First-principles data

According to HSE, TiRu2Pt2Al3 [P4mm] has a formation energy from the elements of -1.09 eV/atom.
According to GGA-PBEsol, VSe [P6_3/mmc, no. 194] (-2.4% biaxial strain in the (0001) plane, other dimensions held) (remark: not the ground state) has a total magnetic moment per atom of 0.85 μB per atom.
At the AM05 level, CaAuAlSi2 [I-4m2, no. 119] shows a cell volume per atom of 18.4 Å³ per atom.
According to GGA-PBEsol, Ba2HgO2Br2 [C2/m, no. 12] (+2.4% uniaxial strain along [001], other dimensions held) has a static εr of 11.5.
At the GGA-PBEsol level, tetragonal scheelite BiVO4 [I41/a] (+1% biaxial strain in the (001) plane) shows a static εr of 60.2. Experimentally, unstrained BiVO4 (C2/c) has a static permittivity of 68 (polycrystal, microwave measurement at 5 GHz).
At the HSE level, AgYTe2 [R3m, no. 160] shows a calculated smallest valence-to-conduction band gap at the same k-point of 1.574 eV and a direction-averaged hole mass mh (harmonic mean) of 0.383 m₀.
According to r²SCAN, Ag2ZnTiS4 [I-4, no. 82] has a cell volume per atom of 21.8 Å³ per atom.
At the optB88-vdW level, RuNiCuGa [F-43m, no. 216] shows a cell volume per atom of 12.8 Å³ per atom.
According to BLYP, Au2AgIn [I-4m2, no. 119] has a calculated VBM–CBM gap of 0.00 eV.
According to GGA-PBEsol, YTaN2 [R-3m, no. 166] has a formation energy from the elements of -1.56 eV/atom.
At the optB86b-vdW level, RuPdSi2 [Pmc21] shows a cell volume per atom of 14.1 Å³ per atom.
According to r²SCAN, Rb2WO2F4 [C2/m, no. 12] (remark: without LO-TO splitting) has a highest Γ-point phonon frequency of 873 cm-1.